Formula, Space group, observed, Method, Computed bandgap energy [eV]
YZnAsO, R-3m, YZnAsO (P4/nmm): band gap = 1.9 eV (optical), DFT (PBEsol), 0.68